Computed values

We ran r²SCAN+D4 on GeSiAs in R-3m and found that its average volume per atom is 22.7 A^3/atom.

We ran DFT-HSE06 on rhombohedral NiPtO3 in No. 161 and found that its average volume per atom is 10.3 A^3/atom.

We ran r²SCAN+rVV10 on Pd5CuZnH3 in I4mm and found that its average volume per atom is 10.5 A^3/atom.

We ran r²SCAN+rVV10 on cubic Y4C3 in No. 220 and found that its average volume per atom is 17.3 A^3/atom.

When cubic K2TaWO6 in No. 225 is calculated with DFT-r2SCAN, the average volume per atom is 12.4 A^3/atom.

We ran DFT-r2SCAN on tetragonal Y10AuP5S4 in No. 123 and found that its average volume per atom is 22.4 A^3/atom.

When tetragonal ZrAgBi in No. 129 is calculated with rev-vdW-DF2, the average volume per atom is 23.4 A^3/atom.

We ran r²SCAN+rVV10 on NaSnBr3 in R3c and found that its average volume per atom is 32.4 A^3/atom.

When cubic V4Re3Os in No. 229 is calculated with DFT-PBEsol, the average volume per atom is 13.5 A^3/atom.

We ran DFT-r2SCAN on trigonal Mn2Ru6N in No. 164 and found that its average volume per atom is 12.4 A^3/atom.

When MgZn2In9As3Se12 in P1 is calculated with r²SCAN+rVV10, the average volume per atom is 29.5 A^3/atom.

In the lab, MnSe (F-43m) shows a volume of 24.64 Å³/atom (diffraction). When zinc-blende MnSe is calculated with DFT-r2SCAN, the average volume per atom is 24.9 A^3/atom.